Computed values

compound  space group  method  result  experiment
I2La2Te  #166  r2SCAN+rVV10  ρ 5.65 g cm⁻³; signed distance to the hull of all other phases (positive above) -4 meV atom⁻¹; D(EF) 0.50 per eV per atom  -
As3Ba4NaO  #140  r2SCAN+rVV10  ρ 5.04 g cm⁻³; cohesive energy 4.04 eV per atom  -
CLuNi4  #191  DFT (r2SCAN)  ρ 10.00 g cm⁻³; signed distance to the hull of all other phases (positive above) 37 meV atom⁻¹; cohesive energy 5.36 eV per atom; D(EF) 0.72 per eV per atom  -
BaMnSb2  #44  DFT (r2SCAN)  ρ 5.79 g cm⁻³; signed distance to the hull of all other phases (positive above) -22 meV atom⁻¹; cohesive energy 3.41 eV per atom  -
La3Pt4Ge4  P-4m2  DFT (r2SCAN)  ρ 10.49 g cm⁻³; signed distance to the hull of all other phases (positive above) 42 meV atom⁻¹; cohesive energy 5.64 eV per atom; D(EF) 0.66 per eV per atom  -
Co2Ga2Mn  #164  DFT (r2SCAN)  ρ 7.53 g cm⁻³; cohesive energy 3.76 eV per atom; D(EF) 0.504 per eV per atom  -
cubic Laves phase Be2Ti  -  DFT-PBEsol  ρ 3.37 g cm⁻³; D(EF) 0.50 per eV per atom  density 3.23 g/cm³
MgS  #63  DFT (r2SCAN)  ρ 2.52 g cm⁻³; signed distance to the hull of all other phases (positive above) 45 meV atom⁻¹; cohesive energy 3.96 eV per atom  MgS (Fm-3m): cohesive energy 4.04 eV per atom (with the zero-point energy taken out); MgS (cubic, Fm-3m): density 2.68 g/cm³ (theoretical density)
CsRuSb  #129  DFT-PBE  ρ 4.75 g cm⁻³; signed distance to the hull of all other phases (positive above) 157 meV atom⁻¹; cohesive energy 3.55 eV per atom; D(EF) 0.56 per eV per atom  -
Bi3Mn4Pb  #194  DFT (r2SCAN)  ρ 9.11 g cm⁻³; signed distance to the hull of all other phases (positive above) 31 meV atom⁻¹; cohesive energy 2.83 eV per atom; D(EF) 0.32 per eV per atom  -
Ce3Cl3Si  #221  DFT (r2SCAN)  ρ 4.53 g cm⁻³; signed distance to the hull of all other phases (positive above) -45 meV atom⁻¹; cohesive energy 4.78 eV per atom; D(EF) 0.59 per eV per atom  -
AlHO2  #31  DFT (r2SCAN)  ρ 3.53 g cm⁻³; signed distance to the hull of all other phases (positive above) 26 meV atom⁻¹; cohesive energy 5.37 eV per atom  density 3.533 g/cm³ (δ)